[PBE] LaAsO4 [I4_1/a, No. 88]: V/N = 13.7 Å³ per atom
[r2SCAN] Ni3Hg2S2 [R-3m]: V/N = 16.6 Å³ per atom
[r2SCAN] YMnB4 (yttrium manganese boride) [Pbam, No. 55]: V/N = 9.7 Å³ per atom
[r2SCAN+rVV10] K2V2HCl5 [Amm2, No. 38]: V/N = 22.5 Å³ per atom
[r2SCAN] LuF3 (lutetium fluoride) [Pm-3m, No. 221]: V/N = 19.4 Å³ per atom
[PBE] Lu2VRe2Si4 (lutetium vanadium rhenium silicide) [P2_1/c, No. 14]: V/N = 15.8 Å³ per atom
[r2SCAN+rVV10] PdICl [R-3, No. 148]: V/N = 28.0 Å³ per atom
[r2SCAN] KScSiO4 [P31c, No. 159]: V/N = 16.7 Å³ per atom
[r2SCAN+U] Fe3RuV2O12 (iron ruthenium vanadium oxide) [Cc, No. 9]: V/N = 10.4 Å³ per atom
[r2SCAN] PbReO3 (lead rhenium oxide) [Pm-3m, No. 221]: V/N = 12.8 Å³ per atom
[r2SCAN+rVV10] KNb3O8 [Cmcm]: V/N = 14.9 Å³ per atom; vs observed: volume 14.91 Å³/atom (diffraction)
[r2SCAN+rVV10] NbI2Cl2 [Immm, No. 71]: V/N = 30.1 Å³ per atom
[r2SCAN] Sr2AgSb (strontium silver antimonide) [Fm-3m, No. 225]: V/N = 31.3 Å³ per atom
[r2SCAN+U+rVV10] Cr2VO3(OH)3 [P2_12_12_1, No. 19]: V/N = 7.9 Å³ per atom
[r2SCAN] Hf3Ir3B2As [P-6]: V/N = 14.3 Å³ per atom
[r2SCAN+U] ZnNi4Mn7F24 (zinc nickel manganese fluoride) [P312, No. 149]: V/N = 12.1 Å³ per atom
[r2SCAN+rVV10] LiSrAs (lithium strontium arsenide) [P-6m2, No. 187]: V/N = 23.9 Å³ per atom; vs observed: LiSrAs (Pnma): volume 23.13 Å³/atom (295 K, diffraction)
[r2SCAN+rVV10] VWSe2Cl2 [P3m1, No. 156]: V/N = 20.7 Å³ per atom
[r2SCAN] K2Ir3ZnP4 (potassium iridium zinc phosphide) [C222, No. 21], non-spin-polarized: V/N = 20.3 Å³ per atom
[r2SCAN] NaLaHf2S6 (sodium lanthanum hafnium sulfide) [C2/m, No. 12]: V/N = 26.2 Å³ per atom
[PBE] BiIrS [P213]: V/N = 20.0 Å³ per atom
[r2SCAN+U] LiNiVF7 [C2221]: V/N = 11.0 Å³ per atom
[r2SCAN] Fe2CoNi intermetallic [P4/mmm, No. 123]: V/N = 11.4 Å³ per atom
[PBE] Zr3Nb2Si3 (zirconium niobium silicide) [P6_3/mcm, No. 193]: V/N = 18.0 Å³ per atom
[r2SCAN+rVV10] Na2Se (sodium selenide) [P4/nmm, No. 129]: V/N = 24.0 Å³ per atom; vs observed: Na2Se (Fm-3m): volume 26.31 Å³/atom (diffraction)
[r2SCAN] Mg2Cr5S7 (magnesium chromium sulfide) [P1, No. 1]: V/N = 16.9 Å³ per atom
[r2SCAN] RbLi2YF6 [P21/m]: V/N = 13.7 Å³ per atom
[r2SCAN+rVV10] Tl2TeI6 [P2_1/c, No. 14]: V/N = 40.1 Å³ per atom; vs observed: volume 40.12 Å³/atom (diffraction)
[PBE] Ta5ReOs4 [R-3m], no spin: V/N = 16.2 Å³ per atom
[r2SCAN] TaRe [Pm-3m]: V/N = 16.2 Å³ per atom
[r2SCAN] K2TaO3(OH) [Cm, No. 8]: V/N = 13.3 Å³ per atom
[r2SCAN+U] hexagonal perovskite RbNiCl3: V/N = 25.1 Å³ per atom; vs observed: volume 24.74 Å³/atom (diffraction)